Rh2Pt3 (I4/mmm), neutral Pt_Rh center, 45-site supercell, μ_Rh at the Rh-rich limit / HSE06 (remark: doubtful: it includes the strain energy of another functional's geometry) / formation energy 0.0 eV
TiNb2Ru6Al3 (I4/mmm) / revTPSS / density of states within about 0.4 eV of the Fermi level 0.507 states/eV per atom
barium vanadium sulfide (BaVS3), film with its surfaces parallel to the (110) planes, ~11 Å thick, outermost S replaced by Se / r²SCAN / density of states within about 0.2 eV of the Fermi level 0.295 states/eV per atom / spin polarisation near the Fermi level 3.69 % / largest spin moment on one atom 1.088 μB
YAg5 (F-43m), neutral V_Y center, periodic cell with 24 atoms / MS1 / density of states within about 0.4 eV of the Fermi level 0.460 states/eV per atom
Ni5Ge, film with its surfaces parallel to the (100) planes, approximately 11 Å thick / HISS / calculated band gap 0.0 eV
CsBaIrH6(1 1 0) (F-43m), film 11.7 angstroms in thickness / WC / electron affinity 1.4 eV
Pt2Pd6AsP (Cm) / r²SCAN / mean distance from P to its 8 nearest neighbours 2.419 Å / mean distance from As to its 8 nearest neighbours 2.475 Å
B20 manganese monosilicide / GGA-PBEsol / density of states within about 0.2 eV of the Fermi level 0.686 states/eV per atom / spin polarisation near the Fermi level -36.49 % / largest spin moment on one atom 0.963 μB [measured: ordered moment 0.4 μB (cubic B20, for Mn, 0 K)]